Calculated properties

With r2SCAN+rVV10, we obtain for Sr<sub>2</sub>MgIn<sub>3</sub> (Fmmm, orthorhombic) a density of 5.07 g/cm3, an energy above the convex hull of competing phases of 36 meV/atom, an E<sub>coh</sub> per atom of 2.76 eV/atom and a total DOS at the Fermi energy of 0.32 per eV per atom.

Calculations on a (001) slab of Cs<sub>2</sub>NaSiSe (P-42m, tetragonal) with HSE06, as a correction to r2SCAN+rVV10 yield an ionisation energy calculated with HSE06 of 1.89 eV and a HSE06 electron affinity of -0.02 eV.

Calculations on ZrGe2Te4 (Cmmm) with r2SCAN+rVV10 yield a V/N of 29.2 Å³/atom.

With HSE06, we obtain for tellurium trioxide (Im-3, cubic) a V/N of 12.0 Å³/atom. When TeO3 (R-3c) is measured, the volume is 11.27 Å³/atom (diffraction).

Calculations on Ca<sub>2</sub>HfZrO<sub>6</sub> (P2<sub>1</sub>/c, monoclinic) with G0W0 with spin-orbit coupling yield a theoretical bandgap energy of 6.52 eV.

With r2SCAN, we obtain for the (001) surface of Fe2Al3Si3 (P21/c) (no spin) an E<sub>surf</sub> of 1.77 J m⁻².

Calculations on scheelite lutetium orthovanadate with HSE06 yield a theoretical smallest direct band-gap energy E<sub>g</sub>,dir of 4.18 eV. Experiment gives LuVO4 (I41/amd) an optical gap of 3.76 eV (at an unstated temperature, by optical absorption, on a single crystal).

With r2SCAN+rVV10, we obtain for PaS<sub>2</sub>I (Cmcm, orthorhombic) a magnetic moment of 0.00 μB per atom.

With r2SCAN+rVV10, we obtain for Ag3SbSe4 (I-42m) a density of 5.82 g/cm3, an energy above the convex hull of competing phases of 52 meV/atom, an E<sub>coh</sub> per atom of 3.01 eV/atom and a total DOS at the Fermi energy of 0.00 per eV per atom.

Calculations on In14N9 (I-4m2) with r2SCAN+rVV10 yield a theoretical bandgap energy of 0.00 eV.

With r2SCAN, we obtain for WNiP<sub>8</sub> (P-31c, trigonal) a V/N of 14.7 Å³/atom.

Calculations on EuGe39Se32S8 (P1) with HSE06 yield a theoretical bandgap energy of 1.83 eV.

With r2SCAN, against HSE06's band edges, we obtain for a N<sub>O</sub> center in perovskite lanthanum rhodate a donor ionisation energy (E<sub>C</sub> − E<sub>D</sub>) of 1.35 eV, an acceptor level above the VBM of 1.56 eV, a depth of the defect's deepest level from the nearer band edge of 0.79 eV, an acceptor-related photoluminescence band maximum ħω_max of 1.20 eV and a classical energy barrier to non-radiative capture at the defect of 1.01 eV.

With RPA, on RPBE's structures, we obtain for a (001) slab of Mg<sub>4</sub>NbRh<sub>4</sub>Ga (Amm2, orthorhombic) a CO adsorption energy E<sub>ads</sub> calculated within the random-phase approximation (RPA) of -0.39 eV.

With r2SCAN, we obtain for GaIrO<sub>4</sub> (Cmmm, orthorhombic) a maximum magnetic moment on an individual atom of 0.70 μB, a net magnetization of 0.00 T, a magnitude of the spin polarization at the Fermi level of 0.00 % and a lowest energy among non-FM spin configurations, referenced to FM of -68 meV per magnetic atom.

Calculations on InSn4Te2 (R-3m) (no spin) with r2SCAN yield a density of 5.64 g/cm3, an E<sub>coh</sub> per atom of 3.03 eV/atom and a total DOS at the Fermi energy of 0.067 per eV per atom.